{"formula": "In4ClI3", "sg": "Cmmm", "case": "neutral Cl vacancy, 32-atom cell", "xc": "hybrid DFT (HSE06)", "remark": "doubtful: the cell's symmetry or starting geometry may have kept it from a lower structure", "calculated widest gap in the density of states around E_F [eV]": 1.410, "calculated HOMO-LUMO energy gap ΔE_HL [eV]": 0.000}
{"formula": "ordered Mg0.4Zn0.6S", "sg": "Imm2, no. 44", "case": "fluorine at the sulfur position (next to 3 Mg and 1 Zn), sublattice concentration 1/15", "xc": "r2SCAN+D3(BJ)", "calculated widest gap in the density of states around E_F [eV]": 1.346, "calculated HOMO-LUMO energy gap ΔE_HL [eV]": 0.398}
{"formula": "LaScTl2Se4", "sg": "P2/m, no. 10", "case": "neutral scandium-site vacancy, 32-atom simulation cell", "xc": "DFT (LDA)", "calculated widest gap in the density of states around E_F [eV]": 0.858, "calculated HOMO-LUMO energy gap ΔE_HL [eV]": 0.000}
{"formula": "ordered Mg0.5Hg0.5Te", "sg": "P-4m2, no. 115", "case": "neutral tellurium-site vacancy, 32-atom simulation cell", "xc": "DSH", "calculated widest gap in the density of states around E_F [eV]": 1.856, "calculated HOMO-LUMO energy gap ΔE_HL [eV]": 1.856}
{"formula": "manganese germanium nitride (MnGeN2)", "sg": "Pna21, no. 33", "case": "aluminum at the germanium position, sublattice concentration 1/8", "xc": "hybrid DFT (HSE06)", "remark": "doubtful: the k-mesh, or the interpolation on it, may be too coarse", "calculated widest gap in the density of states around E_F [eV]": 2.542, "experiment": "undoped MnGeN2 (Pna21): band gap 2.5 eV (powder, diffuse reflectance)"}
{"formula": "silver orthothiophosphate (Ag3PS4)", "sg": "Pmn21, no. 31", "case": "antimony at the phosphorus position, sublattice concentration 1/4", "xc": "hybrid DFT (HSE06)", "calculated widest gap in the density of states around E_F [eV]": 1.881, "calculated HOMO-LUMO energy gap ΔE_HL [eV]": 1.881, "experiment": "undoped Ag3PS4 (Pmn21): band gap 2.43 eV (powder, diffuse reflectance)"}
{"formula": "dilithium sulfate (Li2SO4)", "sg": "Cmcm, no. 63", "case": "neutral oxygen-site vacancy (2-fold site), 42-atom simulation cell", "xc": "hybrid DFT (HSE06)", "calculated widest gap in the density of states around E_F [eV]": 7.423, "calculated HOMO-LUMO energy gap ΔE_HL [eV]": 7.423}
{"formula": "In3Al3P2Sb4", "sg": "P1, no. 1", "case": "neutral antisite phosphorus on the aluminum sublattice (site 1 of 3), 24-atom simulation cell", "xc": "HSEsol", "calculated widest gap in the density of states around E_F [eV]": 0.258, "calculated HOMO-LUMO energy gap ΔE_HL [eV]": 0.258}
{"formula": "PbSnSeTe", "sg": "P2/m, no. 10", "case": "neutral antisite lead on the tin sublattice, 32-atom simulation cell", "xc": "hybrid DFT (HSE06)", "remark": "doubtful: the cells may differ in a second way, such as a distortion that only some of them made, so their differences needn't come from the stated change", "calculated widest gap in the density of states around E_F [eV]": 0.327, "calculated HOMO-LUMO energy gap ΔE_HL [eV]": 0.327}
{"formula": "Cs4Au2HCl", "sg": "P2/m, no. 10", "case": "neutral chlorine interstitial, 32-atom simulation cell", "xc": "PBEsol+D3(BJ)", "calculated widest gap in the density of states around E_F [eV]": 0.976, "calculated HOMO-LUMO energy gap ΔE_HL [eV]": 0.000}
{"formula": "ordered Hg0.25Zn0.75S", "sg": "Pmn21, no. 31", "case": "cadmium at the zinc position (site 1 of 2), sublattice concentration 1/12", "xc": "DFT-PBEsol", "calculated widest gap in the density of states around E_F [eV]": 1.195, "calculated HOMO-LUMO energy gap ΔE_HL [eV]": 1.195}
{"formula": "Ca3AsClBr2", "sg": "P4/mmm", "case": "Se substituting for As, 1 in 4", "xc": "hybrid DFT (HSE06)", "calculated widest gap in the density of states around E_F [eV]": 2.718, "calculated HOMO-LUMO energy gap ΔE_HL [eV]": 0.000}